{"formula": "ordered Mg₀.₅Zn₀.₅Se", "sg": "P4/mmm, tetragonal", "xc": "AM05", "volume [Å³ per atom]": 19}
{"formula": "ScVMnCo", "sg": "P4mm", "xc": "DFT-LDA", "volume [Å³ per atom]": 13}
{"formula": "Pt₆Ge₂Si", "sg": "P-6, hexagonal", "case": "(11-20) plane strained biaxially by -0.8%", "xc": "DFT (PBEsol)", "volume [Å³ per atom]": 15}
{"formula": "aluminium nitride", "case": "(10-10) plane strained biaxially by -1.6%", "xc": "PET-MAD-S 1.6 (machine-learned potential)", "volume [Å³ per atom]": 10, "experimental value": "unstrained AlN (P63mc): volume = 10.43 Å³/atom (diffraction)"}
{"formula": "ordered Sn₀.₂₅Si₀.₇₅O₂", "sg": "Cmmm, orthorhombic", "case": "-2.4% uniaxial strain parallel to [001]", "xc": "DFT-LDA", "volume [Å³ per atom]": 9}
{"formula": "BaSrZr2S6", "sg": "P-6m2", "case": "at 2 GPa", "xc": "DFT (PBE)", "volume [Å³ per atom]": 24}
{"formula": "Sn₂Si₄C₃Ge₃", "sg": "Cm, monoclinic", "xc": "r2SCAN meta-GGA", "volume [Å³ per atom]": 17}
{"formula": "CrNbCSi", "sg": "R3m", "xc": "MACE-MPA-0 (machine-learned potential)", "volume [Å³ per atom]": 12}
{"formula": "Mn₃CoPdNi", "sg": "P4mm, tetragonal", "xc": "DFT (PBE)", "volume [Å³ per atom]": 13}
{"formula": "Pb2RuTaO6", "sg": "P4/mmm", "case": "+2% uniaxial strain along [001]", "xc": "DFT (PBEsol)", "volume [Å³ per atom]": 13}
{"formula": "Co₇NiSi₈", "sg": "R3, rhombohedral", "case": "(0001) plane strained biaxially by -1.5%", "xc": "PET-OMat-S (machine-learned potential)", "volume [Å³ per atom]": 11}
{"formula": "ordered HfSn₀.₂₅Ge₀.₂₅Si₀.₅O₄", "sg": "P-4m2, tetragonal", "case": "+1.6% uniaxial strain parallel to [001]", "xc": "DFT (PBEsol)", "volume [Å³ per atom]": 12}